Simulation summary

With HSE06, we obtain for the (100) surface of SrAg2GaGe (I4mm) (6.7 Å film) (remark: doubtful: it includes the strain energy of another functional's geometry) a specific surface energy of 0.88 J m-2.

Calculations on tetragonal Zr5AlPb2 (I4/mcm, tetragonal) with EAM (force field) (remark: doubtful: it relaxed to a cell whose proportions differ from the given one's by over 8%) yield an average volume per atom of 26.4 Å3/atom.

Calculations on tetragonal CrAu8 (I4/mmm, tetragonal) with PET-OMat-S (machine-learned potential) yield a c44 of 27.49 GPa, a Poisson's ratio (Voigt–Reuss–Hill average) of 0.428, a longitudinal wave velocity of the polycrystalline aggregate of 2.976 km s⁻¹, a S-wave velocity of the polycrystalline material of 1.056 km s⁻¹ and a Debye temperature derived from elastic moduli of 137.3 K.

Measurements on undoped Cu2CdSnSe4 (I-42m) find a band gap of 0.96 eV. With vdW-DF-cx, we obtain for Pd at the Cu position in stannite-type Cu2CdSnSe4 (with 25% palladium) a calculated largest spacing between adjacent energy levels near the Fermi level of 0.411 eV and a calculated E_LUMO − E_HOMO of 0.000 eV.

With PBEsol, we obtain for the (11-20) surface of HfCu2 (P6/mmm) (12.7 Å film) a work function φ of 4.37 eV.

With PBEsol+D3(BJ), we obtain for a sheet of AsSeCl (P21/m) (2 layers) an ionization potential (IP) of 5.74 eV.

With r2SCAN, we obtain for a neutral Ru-on-Ti antisite defect in tetragonal TiWRu3Co3 (P-4m2, tetragonal) (vs. pure elements, 32 atoms/cell) a defect formation enthalpy ΔH_f of 1.78 eV.

Calculations on MgZnSiO4 (Cm) with PBEsol yield a m_e* of 0.37 mₑ.

With HSE06, we obtain for the (100) surface of Pt3Au2Cu4 (C2/m) (8.0 Å film) (remark: doubtful: it includes the strain energy of another functional's geometry) a specific surface energy of 1.58 J m-2.

Calculations on the (100) surface of RbCuFCl2 (I4/mcm) (7.3 Å film) with r2SCAN+D4 yield a specific surface energy of 0.31 J m-2.

Calculations on the monoclinic RbInP(010) surface (C2/m, monoclinic) (slab thickness = 4.2 Å) with optPBE-vdW yield a calculated lowest direct band-gap energy E_dir of 0.338 eV.

Calculations on monoclinic Sr3Au2Sn2 (C2/m, monoclinic) with PET-OMat-S (machine-learned potential) yield a lowest ω_opt(Γ) (< 0 if imaginary) of 52.76 cm^-1.

Experiment gives bulk Nb2O5 (orthorhombic, Pbam) a band gap of 3.5 eV. With HSE03, we obtain for the R-Nb2O5(010) surface (slab thickness = 7.6 Å) a calculated lowest direct band-gap energy E_dir of 4.259 eV.

With HSE06, we obtain for the tetragonal Ti3Cu2(110) surface (I4/mmm, tetragonal) (slab thickness = 4.3 Å) (remark: doubtful: it includes the strain energy of another functional's geometry) a specific surface energy of 1.78 J m-2.

With HSE06, we obtain for the tetragonal RuPtNi2(100) surface (I-4m2, tetragonal) (slab thickness = 5.4 Å) a calculated energy gap of 0.00 eV.

With HSE06, we obtain for trigonal AgCu2 (P3112, trigonal) an electronic density of states near the Fermi level (within about 0.2 eV) of 0.194 states/eV per atom.

With SCAN+rVV10, we obtain for tetragonal La2Ni4AgP3 (P-4m2, tetragonal) an electronic density of states near the Fermi level (within about 0.4 eV) of 0.538 states/eV per atom.

Calculations on the orthorhombic V6W5Mo(001) surface (Immm, orthorhombic) (slab thickness = 19.3 Å) with BEEF-vdW yield an electronic density of states near the Fermi level (within about 0.2 eV) of 0.888 states/eV per atom.

Calculations on tetragonal LaRhAsO (P4/nmm, tetragonal) with HSE06 yield a calculated energy gap of 0.00 eV.

In the lab, GaP (F-43m) shows a band gap of 2.24 eV (300 K). Calculations on GaP with HSE06 yield a calculated largest spacing between adjacent energy levels near the Fermi level of 2.279 eV and a calculated E_LUMO − E_HOMO of 2.279 eV.

With HSE06, we obtain for a neutral Cu vacancy in AuCu (Pmma) (32-atom cell) an electronic density of states near the Fermi level (within about 0.4 eV) of 0.214 states/eV per atom.

With r2SCAN, we obtain for a neutral Ag-on-As antisite defect in trigonal Ca3Ag3As2Sb (P31m, trigonal) (vs. pure elements, 27 atoms/cell) a defect formation enthalpy ΔH_f of 3.11 eV.

With HSE12s, we obtain for monoclinic La3Pt3InGaSn (Pm, monoclinic) a calculated energy gap of 0.00 eV.

Calculations on B at the Si position in hexagonal Bi2Si3O9 (P63/m, hexagonal) (sublattice concentration 1/6) with HSE06 yield a calculated largest spacing between adjacent energy levels near the Fermi level of 4.567 eV and a calculated E_LUMO − E_HOMO of 0.000 eV.

Calculations on the rhombohedral ZnAl4As4Se(11-20) surface (R3m, rhombohedral) (slab thickness = 4.0 Å) with sX-LDA yield a CBM depth below vacuum of 3.75 eV.

Calculations on orthorhombic IrRh5Pt2Al8 (Fmmm, orthorhombic) with PBEsol yield an average volume per atom of 13.5 Å3/atom.

With LDA, we obtain for the orthorhombic CaPb2Te3(010) surface (Immm, orthorhombic) (slab thickness = 12.8 Å) a CBM depth below vacuum of 3.61 eV.

Calculations on the (11-20) surface of ScPt4Al3 (R-3m) (4.3 Å film) with r2SCAN yield a specific surface energy of 1.57 J m-2.

With r2SCAN+rVV10, we obtain for Fe at the Mn position in orthorhombic YCuMnTe3 (Cmcm, orthorhombic) (sublattice concentration 1/6) a lattice parameter a of 4.131 Å, a unit cell dimension b of 14.47 Å, a c-axis lattice parameter of 11.31 Å, a ⟨d⟩ from the doped site to its 9 NNs of 2.861 Å and a volumetric strain based on volume per atom of -0.280 %.

With PBEsol, we obtain for a neutral Ga-site vacancy (site 3 of 5) in orthorhombic InGa5As3Sb3 (Pmm2, orthorhombic) (24-atom host supercell) an avg. 1NN radial relaxation around the defect (+ outward, − inward) of -0.439 Å and a largest displacement of a host atom of 0.498 Å.

Calculations on the (010) surface of CoAsS (Pmn21) (13.6 Å film) with PBEsol yield a work function φ of 4.63 eV.

Calculations on the tetragonal WNi2Cu(110) surface (P4/mmm, tetragonal) (slab thickness = 7.5 Å) with r2SCAN+rVV10 yield an electronic density of states near the Fermi level (within about 0.2 eV) of 0.656 states/eV per atom.